Calculated properties

Compound, Space group, Case, experiment, Functional, Photon energy at which the absorption coefficient reaches 10 μm⁻¹ [eV], Optical reflectance for 589 nm light [%], Refractive index at 589 nm, k at 589 nm, Refractive index at 193 nm, k at 193 nm
SeO2, P42/mbc, -, refractive index 1.76 (at 589 nm), mBEEF, 4.385, 13.13, 2.136, 0.000, 1.884, 1.177
beta-lead(II) oxide, Pbcm, +2% uniaxial strain along [010], unstrained PbO (Pbcm): refractive index 2.61 (mineral optics), r²SCAN, 2.982, 21.50, 2.729, 0.000, 1.908, 1.564
ordered In0.5Ga0.25Al0.25N, Amm2, -1% uniaxial strain along [100], -, HSE, 3.579, 18.30, 2.490, 0.102, 2.682, 0.779
TlSrF3, Pm-3m, -, -, GGA-PBEsol, 4.604, 7.734, 1.770, 0.000, 1.672, 0.924
Sr2CaB6O12, R-3, on the lattice of Ba2CaB6O12, -, GGA-PBEsol, 6.588, 7.156, 1.730, 0.000, 2.233, 0.103
InGa4AlN6, P3, -1.5% uniaxial strain along [0001], -, GGA-PBEsol, 3.434, 21.29, 2.683, 0.265, 2.621, 1.428
ordered Ga0.4Al0.6P, Cm, "+1.5% uniaxial strain along [100], other dimensions held", -, N12, 3.063, 29.29, 3.359, 0.001, 1.271, 2.769
zinc silicon phosphide (ZnSiP2), Pna21, +0.75% uniaxial strain along [100], "unstrained ZnSiP2 (I-42d): refractive index 3.31 (at 600 nm, in the basal plane, 300 K)", HSE, 3.454, 26.52, 3.123, 0.000, 2.228, 2.672